First-principles data

| compound | symmetry | system | theory | result | experiment |
|---|---|---|---|---|---|
| Bi2O3 | P-421c | +1% biaxial strain in the (001) plane | r2SCAN | lattice constant a 7.930 Å; cell parameter along the c axis 5.607 Å; crystal density 8.779 g/cm3; mean nearest-neighbour distance 2.123 Å; shortest O–neighbor distance in the first coordination shell 2.120 Å; distance from oxygen to the furthest atom in its first coordination sphere 2.367 Å | unstrained Bi2O3 (P-421c): a = 7.73, c = 5.659 Å (diffraction); unstrained Bi2O3 (β, tetragonal, P-421c): density = 9.14 g/cm³ |
| cubic LaMn7O12 | Im-3 | under 2 GPa pressure | r2SCAN | lattice constant a 7.438 Å; crystal density 5.775 g/cm3; mean nearest-neighbour distance 1.981 Å; shortest La–neighbor distance in the first coordination shell 2.646 Å; distance from lanthanum to the furthest atom in its first coordination sphere 2.646 Å; volume change -0.954 % | - |
| monoclinic Ca3Y3As2PS3 | Cm | - | HSE06 | lattice constant a 7.047 Å; b lattice parameter 12.21 Å; cell parameter along the c axis 7.073 Å; crystal density 3.843 g/cm3; mean nearest-neighbour distance 2.835 Å; β (conventional cell) 109.4 degrees | - |
| trigonal SrCa3Cu4 | P3m1 | uniaxially strained by -2% along [1-100] | r2SCAN | lattice constant a 4.135 Å; cell parameter along the c axis 14.59 Å; crystal density 3.504 g/cm3; mean nearest-neighbour distance 2.710 Å; shortest Sr–neighbor distance in the first coordination shell 3.147 Å; distance from strontium to the furthest atom in its first coordination sphere 3.201 Å | - |
| C2H6N10O2 | P-1 | -2% biaxial strain in the (001) plane | HSE06+D3 | lattice constant a 4.618 Å; b lattice parameter 5.903 Å; cell parameter along the c axis 6.813 Å; crystal density 1.922 g/cm3; mean nearest-neighbour distance 1.208 Å; shortest O–neighbor distance in the first coordination shell 1.304 Å | C2H6N10O2 (P-1): a = 4.751, b = 5.91, c = 6.702 Å (single crystal, 298 K, single-crystal X-ray diffraction, on the paper's own axes) |
| NbWC2 | Pmm2 | - | r2SCAN | lattice constant a 2.852 Å; b lattice parameter 8.979 Å; cell parameter along the c axis 5.157 Å; crystal density 11.35 g/cm3; mean nearest-neighbour distance 2.215 Å; shortest W–neighbor distance in the first coordination shell 2.198 Å | - |
| orthorhombic Zr2I5Cl | Amm2 | - | r2SCAN+D3(BJ) | lattice constant a 6.488 Å; b lattice parameter 12.79 Å; cell parameter along the c axis 7.230 Å; crystal density 4.720 g/cm3; mean nearest-neighbour distance 2.777 Å | - |
| tetragonal Zr4Pd4Cu4Ga2AlIn | I-42m | - | r2SCAN | lattice constant a 6.321 Å; cell parameter along the c axis 12.88 Å; crystal density 8.554 g/cm3; mean nearest-neighbour distance 2.697 Å | - |
| trigonal CsCdCoH6 | P312 | under 6 GPa pressure | HSE06 | lattice constant a 4.617 Å; cell parameter along the c axis 5.874 Å; crystal density 4.751 g/cm3; mean nearest-neighbour distance 1.696 Å; shortest H–neighbor distance in the first coordination shell 1.518 Å; distance from hydrogen to the furthest atom in its first coordination sphere 1.518 Å | - |
| C20H18 | C2 | +1.2% biaxial strain in the (001) plane | HSE06+D3 | lattice constant a 12.10 Å; b lattice parameter 4.622 Å; cell parameter along the c axis 13.18 Å; crystal density 1.252 g/cm3; mean nearest-neighbour distance 1.116 Å; shortest C–neighbor distance in the first coordination shell 1.083 Å | C20H18 (C2): a = 12.057, b = 4.742, c = 13.08 Å (single crystal, 130 K, single-crystal X-ray diffraction, on the paper's own axes) |
| tetragonal Co2Ni9As | P4/mmm | - | PBEsol | lattice constant a 3.487 Å; cell parameter along the c axis 10.49 Å; crystal density 9.386 g/cm3; mean nearest-neighbour distance 2.449 Å; shortest Co–neighbor distance in the first coordination shell 2.445 Å; distance from cobalt to the furthest atom in its first coordination sphere 2.466 Å | - |
| orthorhombic Ni2Se | Cmcm | uniaxially strained by +1% along [001] | r2SCAN+rVV10 | lattice constant a 3.521 Å; b lattice parameter 14.40 Å; cell parameter along the c axis 3.617 Å; crystal density 7.109 g/cm3; mean nearest-neighbour distance 2.288 Å; shortest Ni–neighbor distance in the first coordination shell 2.276 Å | - |